[HSE06+D3] gamma-GaSe in R3m, pressurized to 3 GPa: length of lattice vector a = 3.703 Å, c = 23.07 Å, ρ = 5.409 g/cc, mean nearest-neighbour distance = 2.425 Å, d_min(Se–first shell) = 2.431 Å, maximum first-shell Se–neighbour separation r_max = 2.433 Å [experiment: GaSe (hexagonal, P63/mmc) at ambient pressure: density = 5.03 g/cm³; GaSe (γ, R3m) at ambient pressure: a = 3.755, c = 23.92 Å]
[DFT-PBEsol] rhombohedral MoNi₃Ag₄ in R3m, in the unit cell of CoNi₃Ag₄: mean nearest-neighbour distance = 2.565 Å, average nearest-neighbor distance at the 12-coordinate Mo site = 2.772 Å
[DFT-PBEsol] tetragonal Y₄LuP₅ in I4/m, under biaxial strain of +1% in the (001) plane: reflectance at 589 nm = 37.73 %, index of refraction n for 589 nm light = 3.150, extinction coefficient k at 589 nm = 1.736, index of refraction n for 193 nm light = 1.809, extinction coefficient k at 193 nm = 2.271
[MS1] monoclinic Mg₂Mn₂S₃Te in Cm, UUD spin structure: calculated VBM–CBM gap = 1.35 eV
[DFT-PBEsol] orthorhombic LaCd₂SiN in Cmcm: ΔEf = -0.29 eV/atom
[PET-OMat-S (machine-learned potential)] CaIr2Pb7 in I4/mmm: isotropic shear modulus μ (Hill approximation) = 17.13 GPa, Young's modulus (Voigt–Reuss–Hill average) = 47.03 GPa, C11 = 85.73 GPa, C12 = 62.78 GPa, C13 = 43.98 GPa, C33 = 83.11 GPa
[DFT (LDA)] MgGa2 in I4/mmm: ΔEf = -0.04 eV/atom [experiment: MgGa2 (phase not stated): formation enthalpy = -34.2 kJ/mol (referred to solid Mg and solid Ga)]
[DFT (LDA)] tetragonal Sr₄Zn in I4/mmm, under biaxial strain of +1.2% in the (100) plane: density of electronic states g(E) within roughly 0.2 eV on either side of the Fermi level = 0.780 states/eV per atom, strain energy = 1.878 meV atom⁻¹, average in-plane stress (σxx + σyy)/2 (tensile > 0) = 0.690 GPa
[PET-MAD-S 1.6+D3(BJ) (machine-learned potential)] rhombohedral SrBi₂O₄ in R-3m: C11 = 120.8 GPa, C12 = 106.8 GPa, C13 = 21.97 GPa, C33 = 55.66 GPa, C44 = -5.33 GPa
[DFT (r2SCAN)] rhombohedral InAl₆P₇ in R3m: length of lattice vector a = 3.910 Å, c = 67.16 Å, ρ = 2.764 g/cc, mean nearest-neighbour distance = 2.376 Å
[optB88-vdW] Ta7Pt in I4/mmm: density of electronic states g(E) within roughly 0.2 eV on either side of the Fermi level = 0.705 states/eV per atom
[PET-OMAD-S+D3(BJ) (machine-learned potential)] triclinic C₁₄H₁₂N₂O₄ in P-1, pressurized to 3 GPa (remark: without LO-TO splitting): highest-frequency Γ mode without LO–TO splitting = 3148 cm^-1
[DFT (r2SCAN)] Ce2HfN2S2 in I4/mmm: density of electronic states g(E) within roughly 0.2 eV on either side of the Fermi level = 1.222 states/eV per atom, spin polarization near the Fermi level = 97.75 %, maximum atom-resolved spin moment = 0.942 μ_B
[DFT-PBEsol] Cu4Al in P213, +3% biaxial strain in the (001) plane: density of electronic states g(E) within roughly 0.4 eV on either side of the Fermi level = 0.285 states/eV per atom, average in-plane stress (σxx + σyy)/2 (tensile > 0) = 4.199 GPa
[DFT-PBEsol] BaPbHgO2I2 in Cm (remark: doubtful: two programs disagree under PBEsol): electron band mass = 0.67 m_0
[mBJ] rhombohedral AuScO₂ in R-3m: directionally averaged hole effective mass (harmonic mean) = 0.493 m_0
[MGGAC] trigonal Nb₃Co₈Pt in P3m1, pressurized to 12 GPa: density of electronic states g(E) within roughly 0.4 eV on either side of the Fermi level = 1.020 states/eV per atom, spin polarization near the Fermi level = -25.11 %, maximum atom-resolved spin moment = 1.746 μ_B
[DFT-PBEsol] trigonal S in P3₁21 (remark: doubtful): length of lattice vector a = 4.436 Å
[HSE03] orthorhombic SrYMg₄Pt₂ in Amm2: density of electronic states g(E) within roughly 0.2 eV on either side of the Fermi level = 0.486 states/eV per atom
[optB88-vdW] trigonal SrScIr₂Ga₂ in P-3m1: volume = 20.5 Å³ per atom
[DFT (r2SCAN)] orthorhombic AgHgSI in Pmma, under biaxial strain of +2.4% in the (001) plane: maximum first-shell S–neighbour separation r_max = 2.567 Å, strain perpendicular to the (001) plane = -3.440 %
[PET-OMat-S (machine-learned potential)] RhCoAl2 in P4/mmm, P4/mmm order with 67% unlike pairs: K0 = 180 GPa
[RPA@r2SCAN] rhombohedral TaRu₄NiAl₂ in R-3m: ΔEf = -0.48 eV/atom
[SevenNet-0 (machine-learned potential)] rhombohedral YGaCO in R-3m: K0 = 155 GPa
[DFT-PBEsol] tetragonal Ba₂Al₂O₅ in P4/mmm: volume = 13.1 Å³ per atom
[TM] monoclinic PdSe₅ in C2/m (remark: doubtful: it relaxed to a cell whose proportions differ from the given one's by over 8%): ΔEf = -0.08 eV/atom
[HSE06+D3] paraelectric thiourea (CH₄N₂S): length of lattice vector a = 7.443 Å, b-axis length = 8.487 Å, c = 5.475 Å, ρ = 1.462 g/cc, mean nearest-neighbour distance = 1.139 Å [experiment: a = 7.657, b = 8.588, c = 5.485 Å (diffraction, on the paper's own axes)]
[DFT-PBEsol] cubic TaRuCoGa in F-43m: calculated VBM–CBM gap = 0.00 eV
[MN15-L] trigonal Ca₂Au₂AsSb in P3m1, ε_biax = +3% in the (0001) plane, all other strains zero: density of electronic states g(E) within roughly 0.2 eV on either side of the Fermi level = 0.095 states/eV per atom
[MACE-MPA-0 (machine-learned potential)] cubic La₃Li₃Bi₄ in I-43d: volume = 27.0 Å³ per atom
[GFN1-xTB (tight binding)] monoclinic Ti₄PtS₁₀ in C2/m, under biaxial strain of +2% in the (001) plane: calculated minimum direct band gap = 0.298 eV
[DFT-PBEsol] trigonal Tm₂O₂S in P-3m1: density of electronic states g(E) within roughly 0.2 eV on either side of the Fermi level = 2.908 states/eV per atom, spin polarization near the Fermi level = -98.77 %, maximum atom-resolved spin moment = 1.776 μ_B